Simulation summary

PET-MAD-S 1.6 (machine-learned potential) gives InSb (ε_[111] = +0.5%, uniaxial) (remark: without LO-TO splitting) a highest optical phonon frequency at Γ of 175 cm⁻¹. Measurements on unstrained InSb (zinc blende, F-43m) find a highest zone-centre phonon of 180 cm⁻¹ (Raman spectroscopy).
r2SCAN gives Nb2SiAs [P63/mmc] a mean atomic volume of 17.5 Å3/atom.
r2SCAN predicts that Cs2SnBr3I3 [R3m] (under biaxial strain of -2% in the (11-20) plane) has a mean atomic volume of 41.0 Å3/atom.
LDA predicts that SnSiO4 [Ima2] has an electron effective mass of 0.73 m_0.
HSE06@PBE gives SnO2 [P3221] a calculated bandgap energy of 3.42 eV. Experimentally, SnO2 (tetragonal, P42/mnm) has a band gap of 3.6 eV.
PET-MAD-S 1.6 (machine-learned potential) predicts that CdSiBi2 [P3m1] has a VRH shear modulus G of 7.80 GPa, a Young's modulus (Voigt–Reuss–Hill average) of 21.89 GPa, an elastic constant C11 of 47.71 GPa, an elastic constant C12 of 39.37 GPa, an elastic constant C13 of 25.58 GPa and an elastic constant C33 of 61.74 GPa.
LDA gives hexagonal diamond Si [P63/mmc] (+0.5% uniaxial strain along [1-100]) a mean atomic volume of 19.6 Å3/atom. Experimentally, unstrained Si (Fd-3m) has a volume of 20.02 Å³/atom (diffraction).
MACE-MPA-0 (machine-learned potential) gives Sn2TeS [P4/mmm] a min. optical phonon freq. at Γ (imag. as negative) of -121.7 cm⁻¹.
SevenNet-l3i5 (machine-learned potential) predicts that CoNiO2 [P2/m] (+2.4% biaxial strain in the (001) plane, other dimensions held) (remark: doubtful: it relaxed to a cell whose proportions differ from the given one's by over 8%) has a total energy per atom referenced to zero strain of 10.95 meV per atom and a mean biaxial stress (tension positive) of 7.032 GPa.
PET-OMAD-S (machine-learned potential) predicts that Sc2GaN3 [I4/mmm] (on the lattice of Sc2InN3) has a bulk elastic modulus of 135 GPa.
PBE gives an atomically thin sheet of NbWS2Se2 (in-plane ε_xx = ε_yy = -1.6%) (remark: doubtful) a vacuum work function of 5.32 eV.
MACE-MPA-0 (machine-learned potential) gives GeTaCSn [Pmm2] (remark: doubtful: it relaxed to a cell whose proportions differ from the given one's by over 8%) a VRH shear modulus G of 7.33 GPa, a Young's modulus (Voigt–Reuss–Hill average) of 21.26 GPa, a Poisson's ratio ν_H in the Hill approximation of 0.450, an isotropic aggregate V_P of 3.160 km/s, an aggregate shear-wave velocity V_S of 0.955 km/s and a Θ_D (elastic) of 119.7 K.
r2SCAN gives PbBiInTe4 [I-4m2] a mean atomic volume of 35.5 Å3/atom.
PBEsol gives Ag5Ti2F13 [C2/m] (+1% biaxial strain in the (001) plane) a longest Ag–X distance (X = first-shell neighbor) of 2.684 Å and a strain along the (001) plane normal of -1.280 %.
PET-MAD-S 1.6 (machine-learned potential) predicts that wurtzite SiGe [P63mc] (starting from the wurtzite structure) has a mean atomic volume of 21.4 Å3/atom.
PBEsol predicts that TiO2-II [Pbcn] has a direction-averaged hole mass m_h (harmonic mean) of 1.515 m_0, a VRH shear modulus G of 88.05 GPa, a Young's modulus (Voigt–Reuss–Hill average) of 233.5 GPa, a Poisson's ratio ν_H in the Hill approximation of 0.326 and an isotropic aggregate V_P of 8.839 km/s. In the lab, TiO2 (anatase, I41/amd) shows a hole mass of 0.8 m_e (298 K). In the lab, TiO2 (phase not stated) shows a Young's modulus of 283 GPa (298 K, isotropic average from single-crystal elastic constants). In the lab, TiO2 (rutile, P42/mnm) shows a shear modulus of 112.4 GPa (ultrasonic), a Poisson's ratio of 0.278 and a longitudinal speed of sound of 9.2 km/s (polycrystal).
MACE-MPA-0 (machine-learned potential) predicts that HfZr2NbO8 [P-4m2] has a mean atomic volume of 11.4 Å3/atom.
LDA gives 8H-SiC (ε_[1-100] = +1.6%, uniaxial) a calculated direct band gap of 2.831 eV. In the lab, unstrained SiC (3C, F-43m) shows a smallest direct gap of 6.0 eV (298 K).
PET-MAD-S 1.6 (machine-learned potential) predicts that Hf2CN [Pmmn] (-2.4% biaxial strain in the (100) plane) has a mean atomic volume of 11.7 Å3/atom.
PBEsol predicts that LiAgClBr [P4/mmm] has an elastic constant C13 of 32.47 GPa, an elastic constant C33 of 74.37 GPa and an elastic constant C44 of 10.80 GPa.
optB88-vdW gives CuBiSeCl2 [Cmcm] a mean atomic volume of 23.9 Å3/atom.
r2SCAN gives polar orthorhombic HfO2 [Pca21] a calculated bandgap energy of 4.95 eV. In experiments on HfO2 (phase not stated), the band gap is 5.5 eV.
revTPSS predicts that PdNiSn2 [P-3m1] has an average DOS within approximately ±0.2 eV of the Fermi level of 0.517 states/eV per atom and an average v_F of 7.226 10⁵ m/s.
SevenNet-l3i5 (machine-learned potential) gives Al4P3As [Amm2] a VRH shear modulus G of 38.45 GPa, a Young's modulus (Voigt–Reuss–Hill average) of 99.76 GPa, a Poisson's ratio ν_H in the Hill approximation of 0.297, an empirical Vickers hardness estimate of 5.806 GPa, an isotropic aggregate V_P of 7.056 km/s and an aggregate shear-wave velocity V_S of 3.791 km/s.